First-principles data

rhombohedral In3Bi (R-3), non-spin-polarized by r²SCAN+rVV10 => enthalpy of formation 0.01 eV per atom
cubic AgPb3Se3Br (Pm-3m), (310) slab by r²SCAN+rVV10 (remark: perhaps lowered by a distortion) => specific surface energy 0.28 J m⁻²
orthorhombic Sr3PtTe4 (Pmn21) by DFT-r2SCAN => D_calc 5.96 g/cm3, ΔE vs. competing phases 50 meV atom⁻¹, energy of cohesion 4.09 eV per atom, DOS at the Fermi level 0.10 per eV per atom
rhombohedral Ni2MnGeO6 (R-3) by r²SCAN+U => total magnetic moment per atom 0.00 Bohr magnetons per atom
orthorhombic K3OsNb2O6(BO3)2 (Amm2) by DFT-r2SCAN => highest magnetic moment on any atom 1.05 Bohr magnetons, μ0M 0.00 T, E(lowest non-FM order) − E(FM) -219 meV per magnetic atom
NaInI4 (P212121) by r²SCAN+rVV10 => volume 40.3 Å³ per atom; vs measured: NaInI4 (P21/c): volume 42.34 Å³/atom (diffraction)
rhombohedral Fe4Be23B4 (R-3m) by DFT-r2SCAN => volume 7.5 Å³ per atom
Mn3NiSi4 (P21) by DFT-r2SCAN => E(lowest non-FM order) − E(FM) -11 meV per magnetic atom
hexagonal HfTiCrMn3 (P63mc) by DFT-r2SCAN => bulk modulus B 72 GPa
hexagonal Mg5B2 (P-6m2) by DFT-r2SCAN => D_calc 2.03 g/cm3, ΔE vs. competing phases 21 meV atom⁻¹, energy of cohesion 3.05 eV per atom, DOS at the Fermi level 0.29 per eV per atom
SnSi (F-43m) by DFT-r2SCAN => calculated energy gap 0.77 eV
CaVSiO5 (P21/c) by DFT-HSE06 => calculated direct gap Eg^dir 2.79 eV
monoclinic BiSc2Se5 (C2/m) by r²SCAN+rVV10 => D_calc 5.24 g/cm3, ΔE vs. competing phases 51 meV atom⁻¹, energy of cohesion 4.38 eV per atom
rhombohedral TaCN3 (R32) by r²SCAN+rVV10 => total magnetic moment per atom 0.00 Bohr magnetons per atom
SiAs2S5 (P21/c) by r²SCAN+rVV10 => total magnetic moment per atom 0.00 Bohr magnetons per atom
tetragonal MoMn3C (P4/mmm) by DFT-r2SCAN => bulk modulus B 157 GPa